* Hf2InAlC in P4/mmm: HSE (remark: doubtful: it includes the strain energy of another functional's geometry) formation energy -0.3 eV per atom
* As₄Se₃SCl₄ in No. 8: HSE06+D3(BJ) electron effective mass 0.46 electron masses
* CsRb₂P in No. 225, using the CsRb₂As cell parameters: HSE12s lowest optical phonon at the zone centre (negative if imaginary) 47.97 cm⁻¹
* TiAg in Pmma, +2.4% biaxial strain in the (010) plane, other dimensions held: GGA-PBEsol (remark: doubtful) energy relative to the unstrained cell 16.44 meV/atom
* CdSe in No. 136, [110], [001] shear strain component = +1.2%: bond-order (force field) (remark: without LO-TO splitting) highest zone-center phonon 242 cm⁻¹
* Sr₂HgO₃ in No. 166: HSE calculated band gap 3.7 eV
* SrGaN in No. 129, uniaxially strained by -3% along [100]: MACE-MPA-0 (machine-learned potential) lowest optical phonon at the zone centre (negative if imaginary) 60.91 cm⁻¹
* IrAlCu₂ in No. 99: GGA-PBEsol (remark: without LO-TO splitting) highest zone-center phonon 345 cm⁻¹
* Mg2Zn3S4Te in R3m, +1.5% biaxial strain in the (0001) plane: HSE strain normal to the (0001) plane -0.908 %
* Ta₄Si₂CN in No. 164: TPSS volume 14 Å³ per atom
* Ga₂B₂N₃Sb in No. 160: HSE calculated band gap 0.0 eV
* In₂Bi₂Se₅ in No. 164: SevenNet-0+D3(BJ) (machine-learned potential) (remark: without LO-TO splitting) highest zone-center phonon 161 cm⁻¹
* Nb₆C₃N₂ in No. 12: r2SCAN+SOC volume 12 Å³ per atom
* In2GaAlSe4 in C2: LDA (remark: doubtful: it includes the strain energy of another functional's geometry) formation energy -0.4 eV per atom
* KHCl₂ in No. 140: HSE06+BSE refractive index at 589 nm with excitons 1.782
* Cd₃ZnSe₃Te in No. 156: Stillinger-Weber (force field) lowest optical phonon at the zone centre (negative if imaginary) 46.45 cm⁻¹
* VB in No. 141: MACE-MPA-0 (machine-learned potential) volume 9 Å³ per atom; vs expt.: VB (Cmcm): volume = 9.43 Å³/atom (diffraction)
* MgBe₂Zn₂Te₅ in No. 160: GGA-PBEsol calculated band gap 1.8 eV
* SrZnO₂ in No. 166, pressure: 3 GPa: DD-RSH-CAM calculated smallest direct gap 6.209 eV; vs expt.: SrZnO2 (Pnma): band gap = 3.95 eV (nanostructure, optical absorption edge)
* PbCdBr₂I₂ in No. 12, [010], [001] shear strain component = +2.25%: r2SCAN+D3(BJ) lowest optical phonon at the zone centre (negative if imaginary) 32.85 cm⁻¹
* Fr₂NbOF₅ in No. 107, [100] axis strained by -4.5%, remaining dimensions unchanged: HSE calculated band gap 6.2 eV
* P₂Se₅ in No. 43, using the As₂Se₅ cell parameters: r²SCAN mean electronic relative permittivity 4.388, long-wavelength refractive index (mean over directions) 2.095
* Ca₂VO₄ in No. 139: r²SCAN (remark: without LO-TO splitting) highest zone-center phonon 662 cm⁻¹
* MgAg₂Sn in No. 123: BEEF-vdW (remark: without LO-TO splitting) highest zone-center phonon 209 cm⁻¹